| Formula | Space group | Case | Functional | Remark | Result | lab value |
|---|---|---|---|---|---|---|
| cattierite (cobalt disulphide) | - | neutral point defect Vac_S, 24-atom cell | DFT (PBEsol) | - | density of states within about 0.4 eV of the Fermi level 0.686 states/eV per atom; spin polarisation near the Fermi level 3.51 %; net spin moment of the cell 0.916 μB; largest spin moment on one atom 0.205 μB | - |
| Au4BaAs2 | - | (100) slab, about 12 Å thick (on the ordered crystal's own axes), with Ag for the outermost Au | DFT (r2SCAN) | - | work function 3.52 eV | - |
| Sn6Se5 | C2/m, no. 12 | - | DFT (PBEsol) | - | density of states within about 0.4 eV of the Fermi level 0.347 states/eV per atom | - |
| SnPt2Ca2 | Immm, no. 71 | - | PET-MAD-S 1.6 (machine-learned potential) | - | volume 22.7 Å³ per atom | - |
| Ga3InRh4Zr4 | Imm2, no. 44 | - | DFT (PBEsol) | - | volume 16.9 Å³ per atom | - |
| Mo9W10Hf2C21 | P31m, no. 157 | close pair | hybrid DFT (HSE06) | doubtful: it includes the strain energy of another functional's geometry | interaction energy of the pair (negative for attraction) 0.150 eV | - |
| delta-Ni2Al3 | P-3m1, no. 164 | point defect Pd_Al (6-fold site), 1 in 18 | r²SCAN+rVV10 | - | substitution energy 1.76 eV | - |
| Hf5Te8 | C2/m, no. 12 | neutral point defect Vac_Hf (site 1 of 3), 26-atom cell, Hf-rich | DFT (r2SCAN) | - | defect formation energy 0.21 eV | - |
| Hf3ZrS2Se6 | Pm | - | PET-MAD-S 1.6+D3(BJ) (machine-learned potential) | without LO-TO splitting | top optical phonon 305 cm⁻¹ | - |
| CuPt4 | I4/m, no. 87 | (101) surface plane, 9.8 Å film | MEAM (force field) | - | surface energy 2.30 J/m² | - |
| FeCr3Mn2O8 | R-3m, no. 166 | - | DFT (r2SCAN) | - | lattice constant a 5.967 Å; lattice constant c 14.56 Å | - |
| Ag2GeS3 | P2_1/c, no. 14 | - | hybrid DFT (HSE06) | - | calculated smallest direct gap 2.207 eV | Ag2GeS3 (Cmc21): smallest direct gap = 2.13 eV (powder, UV-vis diffuse reflectance) |
| Cu2HfS3 | C2/m | - | DFT-LDA | - | mean electron mass 0.87 electron masses | - |
| Ti2Al2BaO8 | P-3, no. 147 | point defect Ge_Al, 1 in 4 | DFT (r2SCAN) | - | net spin moment of the cell 1 μB; largest spin moment on one atom 0.590 μB | - |
| InMgCsAs2 | C2/m, no. 12 | neutral point defect Vac_As (3-fold site), 30-atom cell, from the pure elements | hybrid DFT (HSE06) | doubtful: it includes the strain energy of another functional's geometry | defect formation energy 2.11 eV | - |
| ZnTeMoO6 | P2_12_12, no. 18 | nanosheet, 1 layer | HSE06+D3 | - | ionization potential 8.73 eV | - |
| ScPdAg | I4mm | (100) surface, 8.5 Å film | hybrid DFT (HSE06) | doubtful | density of states within about 0.2 eV of the Fermi level 0.375 states/eV per atom | - |
| Cr4WSc | F-43m, no. 216 | point defect Mo_W, 12.5% Mo | AM05 | - | density of states within about 0.4 eV of the Fermi level 0.762 states/eV per atom | - |
| Cs4HClBr2 | P2/m, no. 10 | - | RS-DDH | - | calculated widest gap near the Fermi level 5.911 eV; calculated gap between filled and empty levels 5.911 eV | - |
| VTe5 | Cmcm, no. 63 | nanosheet, 1 layer | rVV10 | - | cleavage energy 0.34 J/m² | - |
| AlGaN2 | Pca2_1, no. 29 | - | DFT (r2SCAN) | - | lattice constant a 5.447 Å; lattice constant b 6.291 Å; lattice constant c 5.091 Å; density 4.749 g/cm³; mean distance to the nearest neighbour 1.899 Å; shortest distance between two atoms 1.881 Å | - |
| TlK2Br3 | Immm, no. 71 | - | DFT (PBEsol) | - | static permittivity 9.5 | - |
| Ga2In2SeTe3 | P3m1, no. 156 | point defect Cd_In (site 1 of 2), 1 in 8 | r²SCAN+D3(BJ) | doubtful: the moment doesn't fit the electron count, so bands are partly filled on this k-mesh | net spin moment of the cell 0.785 μB; largest spin moment on one atom 0.051 μB | - |
| Tl4Cr2F2I3Cl3 | C2 | - | DFT (r2SCAN) | - | volume 28.7 Å³ per atom | - |